Task: estimate the HSE06 result for SnMgN2 in P3m1.
Answer: calculated smallest direct gap 0.728 eV
In the lab, SnMgN2 (alloy, Fm-3m) shows a band gap of 2.3 eV.

Task: estimate the HSE06@PBE result for AgLiF2 in P63/mmc.
Answer: calculated smallest direct gap 3.945 eV

Task: estimate the MS2 result for a freestanding sheet of PbSiAsSb in R3m (1-layer-thick film).
Answer: calculated smallest direct gap 1.306 eV

Task: estimate the HSE03 result for the (11-20) TiSiC2 surface in R3m (thickness t = 4.8 Å).
Answer: calculated smallest direct gap 0.637 eV